First-principles data

[DFT (PBEsol)] NbO₄W in Pmn2₁, No. 31: mean atomic volume = 11.3 Å³ per atom
[DFT (PBE)] ordered PdSi₀.₂₅Ge₀.₇₅ in Pm, No. 6: mean atomic volume = 16.2 Å³ per atom
[DFT (PBE)] vanadium nitride in P6₃/mmc, No. 194, biaxial ε∥ = -0.5%, (0001) plane: mean atomic volume = 8.5 Å³ per atom [observed: unstrained VN (Fm-3m): volume = 8.79 Å³/atom (diffraction)]
[DFT (r2SCAN)] BeF₃Hg in Pm-3m, No. 221: mean atomic volume = 10.6 Å³ per atom
[DFT-LDA] Cu₃In₂Ni₃ in R3m, No. 160, under 3 GPa: mean atomic volume = 12.5 Å³ per atom
[DFT (PBE)] bcc iron: mean atomic volume = 11.5 Å³ per atom [observed: volume = 11.64 Å³/atom (10 K, diffraction)]
[PET-OMAD-S (machine-learned potential)] YInAlN3 in C2/m: mean atomic volume = 11.9 Å³ per atom
[PET-OMAD-S (machine-learned potential)] defect chalcopyrite zinc indium telluride, biaxial ε∥ = +0.5%, (001) plane: mean atomic volume = 32.8 Å³ per atom
[DFT (PBE)] ZrTaNbSi6 in P2: mean atomic volume = 15.3 Å³ per atom
[DFT (PBEsol)] Na3As-type lithium phosphide, biaxial ε∥ = +1%, (0001) plane: mean atomic volume = 14.9 Å³ per atom [observed: unstrained Li3P (P63/mmc): volume = 14.63 Å³/atom (167 K, diffraction)]
[SevenNet-0 (machine-learned potential)] O₇RhSr₃Zr in I4mm, No. 107: mean atomic volume = 14.6 Å³ per atom
[DFT (PBEsol)] InN₄Sc₂Y in P1, No. 1: mean atomic volume = 12.4 Å³ per atom
[PET-MAD-S 1.6 (machine-learned potential)] CaH₄Rb₂ in I4/mmm, No. 139, biaxial ε∥ = -2%, (110) plane: mean atomic volume = 20.5 Å³ per atom [observed: unstrained CaH4Rb2 (I4/mmm): volume = 21.57 Å³/atom (diffraction)]
[DFT (PBE)] KBS2 in Cm, at 5 GPa (remark: doubtful: it relaxed to a cell whose proportions differ from the given one's by over 8%): mean atomic volume = 20.3 Å³ per atom [observed: KBS2 (R-3c) at ambient pressure: volume = 24.41 Å³/atom (diffraction)]
[SevenNet-l3i5 (machine-learned potential)] Ge₂NbO₈Zr in P-4m2, No. 115: mean atomic volume = 11.1 Å³ per atom
[SevenNet-0 (machine-learned potential)] AsB₂Sb in P3m1, No. 156: mean atomic volume = 16.2 Å³ per atom